Computed values

La₂NiPtO₆ in C2/m, Bi substitutional on Ni (BiNi), 1 in 4
functional: r2SCAN+rVV10
remark: not the ground state
calculated largest energy gap near the Fermi level: 1.214 eV
calculated energy of the lowest unoccupied state relative to the highest occupied state: 0.000 eV

MgZn7SSe7 in Cm
functional: hybrid DFT (HSE06)
calculated largest energy gap near the Fermi level: 2.562 eV
calculated energy of the lowest unoccupied state relative to the highest occupied state: 2.562 eV

orthorhombic calcium titanium trioxide in Pnma, Sr substitutional on Ca (SrCa), 1 in 8
functional: hybrid DFT (HSE06)
calculated largest energy gap near the Fermi level: 3.963 eV
calculated energy of the lowest unoccupied state relative to the highest occupied state: 3.963 eV
observed: undoped CaTiO3 (orthorhombic perovskite, Pnma): band gap 3.62 eV (powder, 300 K, UV-vis diffuse reflectance)

Cs₂GeSe₃ in C2/m, As substitutional on Se (AsSe) (site 1 of 3), 1 in 18
functional: DD-RSH-CAM
calculated largest energy gap near the Fermi level: 2.752 eV
calculated energy of the lowest unoccupied state relative to the highest occupied state: 2.752 eV
total spin moment ms of the cell: 1 Bohr magnetons
maximum atom-resolved spin moment: 0.407 Bohr magnetons

zinc-blende cadmium monosulfide in F4̄3m
functional: hybrid DFT (HSE06)
calculated largest energy gap near the Fermi level: 2.095 eV
calculated energy of the lowest unoccupied state relative to the highest occupied state: 2.095 eV
observed: band gap 2.42 eV (sphalerite, 298 K)

Pb2ScTaO6 in Pmm2, Cl substituting for O (site 3 of 5), 8.33% Cl
functional: hybrid DFT (HSE06)
calculated largest energy gap near the Fermi level: 3.443 eV
calculated energy of the lowest unoccupied state relative to the highest occupied state: 0.000 eV

BiSbSe₃ in Pmn2₁, Pb substitutional on Bi (PbBi) (5-fold site), 1 in 8
functional: rVV10
calculated largest energy gap near the Fermi level: 0.651 eV
calculated energy of the lowest unoccupied state relative to the highest occupied state: 0.000 eV

zircon (ZrSiO₄), Na substitutional on Si (NaSi), 1 in 6
functional: DD-RSH-CAM
remark: doubtful
calculated largest energy gap near the Fermi level: 2.822 eV
observed: undoped ZrSiO4 (I41/amd): band gap 7.1 eV (estimate from synchrotron-excited luminescence spectra)

GaI2 in C2/m, Zn substituting for Ga, 1 in 8
functional: HSE06+D3(BJ)
calculated largest energy gap near the Fermi level: 1.679 eV
calculated energy of the lowest unoccupied state relative to the highest occupied state: 0.000 eV

YLuNb₂O₈ in P2
functional: DFT (r2SCAN)
calculated largest energy gap near the Fermi level: 3.842 eV
calculated energy of the lowest unoccupied state relative to the highest occupied state: 3.842 eV

W₂Mo₃S₉Se, neutral Se-on-S antisite defect (SeS) (site 1 of 9) in a sheet, 30-atom cell
functional: HISS
calculated largest energy gap near the Fermi level: 2.264 eV
calculated energy of the lowest unoccupied state relative to the highest occupied state: 2.264 eV

α-YPS
functional: mBEEF
calculated largest energy gap near the Fermi level: 5.699 eV
calculated energy of the lowest unoccupied state relative to the highest occupied state: 5.699 eV